[binary-encounter-Bethe (BEB) theory on Hartree-Fock orbitals with an ωB97M-V threshold] gaseous P4, name: tetraphosphorus (remark: not checked against measurements): peak electron-impact TICS = 14.5 Å², electron energy E_max at peak ionization cross section = 55 eV
[B2GP-PLYP-D3(BJ)//ωB97X-D3(BJ)] gaseous MoO(NH2)2⁻, doublet, anion of: diamidooxomolybdenum: quartet–doublet electronic energy gap (EQ − ED) = 0.45 eV
[r²SCAN+rVV10] a 4-atom Ru cluster on a free monolayer of MoS2, with one top S in 16 missing, lowest flat-lying form: r_min(Ru-Ru) within the cluster = 2.40 Å, shortest bond length to surface S = 2.16 Å, cluster charge by Bader (QTAIM) partitioning = 0.74 e, net Hirshfeld spin moment of the cluster = 3.6 Bohr magnetons, adhesion energy relative to the free cluster frozen in its supported geometry (positive = bound) = 8.12 eV
[harmonic transition-state theory on rev-vdW-DF2] reaction Mo(CH2CHCH2)Cp(CO)2* → Mo(cyclo[CCHCHCHCH])(CH2CHCH2)(CO)2* + H* on Mo(110) precovered with 11.4 H per nm², lateral cell area: 1.75 nm² (remark: this method missed its lab check on clean surfaces' barriers; may be too fast, as any rise to the separated fragments isn't counted): log10 of the reactive uptake coefficient at 300 °C, excluding site blocking by the layer = 0.0
[rev-vdW-DF2] Mg_Ni substitutional defect 0.7 Å beneath the Ni-terminated (100) surface of δ-Ni2Si, axis convention b < a < c, Mg relaxes away from the substitutional site (remark: this method missed its lab check on pure metals): segregation energy E_seg with respect to the same type of site at a depth of 3.8 Å (negative if this site is favoured) = -1.38 eV
[ωB97M-V//ωB97X-D3(BJ)] gas-phase dissociation Ir(C5Me5) → Ir + C5Me5 (remark: not checked against measurements; includes a large, rough spin-orbit shift; a ground state's spin is unsure): bond strength (BDE, 0 K) = 2.97 eV
[ωB97M-V with measured sublimation enthalpies and rev-vdW-DF2's formation energy of the solid] reaction IrF6(g) + 7 AlI3(g) → IrAl(s) + 6 AlFI2(g) + 9/2 I2(g) (remark: this method missed its lab check): heat of reaction at 298 K (ΔH) = -7.76 eV
[r²SCAN] baddeleyite-type hafnium dioxide, tin incorporated on the hafnium sublattice, charge state -2 (remark: such values missed their lab check): O 1s binding energy shift relative to defect-free bulk in the initial-state approximation (single atom 3.6 Å from the defect centre) = -0.29 eV, O 1s binding energy shift relative to defect-free bulk in the initial-state approximation (single atom 4.4 Å from the defect centre) = -0.58 eV, O 1s binding energy shift relative to defect-free bulk in the initial-state approximation (single atom 4.5 Å from the defect centre) = -0.55 eV
[transition-state theory on r²SCAN+rVV10] bare Cu(111), reaction Hf(NMe2)4 → C8H23HfN4* + H* (by C-H scission; Hf(NMe2)4 = tetrakis(dimethylamido)hafnium) at a full inhibitor layer of trichloro(propyl)silane (bound by Si(nPr)Cl3 → SiC3H7Cl2* + Cl*; 2.0 per nm²), 1.48 nm² cell, gas at 10 Pa (remark: not checked against measurements; an unconfirmed saddle; the inhibitors move aside, over an unknown barrier; with estimated vibrations): activation energy of the reaction from the adsorbed state, from the local Arrhenius slope at 250 °C = 0.45 eV, log10(ν / s⁻¹) of the reaction out of the adsorbed state at 250 °C = 9.9, log10 of the first-order rate constant for reaction of the adsorbed species, in s⁻¹, at 250 °C = 5.5, log10 of the reverse rate constant in s⁻¹ at 250 °C = 8.3, lg of the reactive collision probability at the surface at 250 °C = -7.5
[ωB97X-D3(BJ)] gas-phase protolysis Ni(CH2CHCH2)Cp + CH3OH → Ni(CH3O)Cp + CH3CHCH2: d(Ni–O) of the new bond in the first product = 1.74 Å, MBO(Ni–O) for the new bond in the first product = 0.97, Hirshfeld partial charge on the Ni atom of the first product = 0.31 e, new H–C bond length in the second product = 1.10 Å, second-product Mayer bond order for the newly created H–C bond = 0.96
[HSE06 (partly with r²SCAN force constants) + T-matrix and Boltzmann transport] wurtzite ZnO in P63mc, As on O's site, neutral, 1 unpaired electron, 1e20 defects/cm³, averaged over directions (remark: the same calculation in r2SCAN missed its lab check; leaves out scattering by the defect's spin or reorientation): phonon thermal conductivity at 200 K = 34.2 W m⁻¹ K⁻¹, phonon thermal conductivity at 400 K = 19.6 W m⁻¹ K⁻¹, phonon thermal conductivity at 600 K = 13.7 W m⁻¹ K⁻¹
[transition-state theory on ωB97M-V//PBE0-D3(BJ) with Lindemann falloff] gas-phase reaction Ir(EtCp)(cod) → IrH(cod) + cyclo[C(CHCH3)CHCHCHCH], cod: 1,5-cyclooctadiene (remark: this method missed its lab check on main-group rates; the saddle lies below the separated products): common logarithm of the gas-phase rate coefficient in s⁻¹ at 300 °C, N2 pressure 100 Pa = -17.2
[scalar-relativistic PBE0] single gas-phase pair of neutral Mg and Ta atoms, most stable electronic state found, E = 0 for the dissociated atoms (remark: not checked against measurements; lacks spin-orbit coupling, which matters here): energy relative to the separated atoms at R = 2.6 Å = -0.378 eV
[r²SCAN + T-matrix and Boltzmann transport] wurtzite beryllia in P63mc, magnesium incorporated on the beryllium sublattice, 1 × 10²⁰ neutral defects per cubic centimeter (remark: this method missed its lab check): 300 K lattice thermal conductivity k⊥c = 198 W m⁻¹ K⁻¹, lattice thermal conductivity along the c axis at room temperature = 203 W m⁻¹ K⁻¹
[transition-state theory on rev-vdW-DF2//r²SCAN+rVV10] amorphous Al2O3 with 7.2 OH/nm², MoO2Cl2 adsorbed on a full inhibitor layer of pivalic acid (bound by tBuCOOH + OH* → C5H9O2* + H2O; 3.6 per nm²), surface cell area 1.11 nm², p = 10 Pa (remark: not checked against measurements; one patch of a glass that a learned potential made; the slab has a lower form; with estimated vibrations): log10(θ) at adsorption-desorption equilibrium for the intact molecule, 400 °C, reactions ignored = -11.3
[rev-vdW-DF2] tetragonal Nb3Si: cell volume per atom = 16.9 Å³ per atom; vs measured: volume 16.95 Å³/atom (diffraction)
[a collision-limit estimate on PBE0-D3(BJ) with Lindemann falloff] gas-phase reaction SiBr3Cl → SiBr2Cl + Br (remark: not checked against measurements): log10(k_max / s⁻¹) at 300 °C in 100 Pa N2, with k_max an upper bound on the rate constant = -16.6
[r²SCAN+rVV10//rev-vdW-DF2] the reaction Ru(C6H6)* → Ru(cyclo[CCHCHCHCHCH])* + H* on Al-terminated RuAl(100) (remark: this method puts whole depositions too far uphill): energy change of the surface reaction, each species adsorbed on its own = 1.23 eV
[rev-vdW-DF2] Ni(CH3N(CH3)CH2CHN(CH3)CH3)Cl2 adsorbed on Al/Ni-terminated NiAl(110) (remark: some starts fell apart, so it may be short-lived): intra-adsorbate Ni–N bond length = 2.09 Å, largest C-N bond length inside the adsorbate = 1.51 Å, intra-adsorbate C–C bond length = 1.53 Å, largest Ni-Cl bond length inside the adsorbate = 2.49 Å
[ωB97M-V//ωB97X-D3(BJ)] gaseous InMe(acac), name: (acetylacetonato)(methyl)indium: In 5s component of the MO emptied upon vertical ionization = 33 %, In 5p component of the MO emptied upon vertical ionization = 29 %, C 2p component of the MO emptied upon vertical ionization = 19 %, O 2p component of the MO emptied upon vertical ionization = 7 %, contribution from outside the free atoms' occupied shells to the orbital emptied by vertical ionisation = 6 %, rms radius of the hole orbital for vertical ionization = 2.0 Å
[B3LYP-D4/C-PCM] third intermediate in the aqueous cleavage of the Si-O bond of SiF3-OB(OH)3⁻ (a cluster model of borosilicate glass) by acid hydrolysis with H3O⁺, 3 further explicit waters, etchant at 1 mol/L, associative path; at this point: adduct: interatomic distance r(Si-O) for the bond to the departing group = 1.886 Å
[detailed balance with unit sticking on optB88-vdW//rev-vdW-DF2] Rh(CH2CHCH2)(CO)2/Rh(111) adsorption system (remark: the same calculation in rev-vdW-DF2 missed its lab check on binding energies): log10(k_des/s⁻¹) at 200 °C = -15.5, log10(k_des/s⁻¹) at 300 °C = -9.7, log10(k_des/s⁻¹) at 400 °C = -5.6
[HSE06 + transition-state theory with a kT/h prefactor] regular Si–Si bond near the Si(001)/SiO2 interface, 0.2 Å into the amorphous SiO2 from interface 2, total charge 0, reaction: Si-Si + NH3 → Si-NH2 + H-Si (remark: one path at one site in one model; the bonds that change differ from those named; not checked against measurements): log10 of the ZPE-corrected forward rate constant in s⁻¹ at 125 °C = -23.8, log10 of the ZPE-corrected forward rate constant in s⁻¹ at 400 °C = -8.6, base-10 logarithm of the reverse rate constant (s⁻¹) including zero-point energy at 125 °C = 2.6, base-10 logarithm of the reverse rate constant (s⁻¹) including zero-point energy at 400 °C = 7.1
[PBE0-D3(BJ)//ωB97X-D3(BJ)] gas-phase dissociative electron attachment e⁻ + NiMe2 → NiMe⁻ + CH3 (remark: not checked against measurements; a ground state's spin is unsure): minimum energy thermochemically required for the reaction at 0 K = 1.38 eV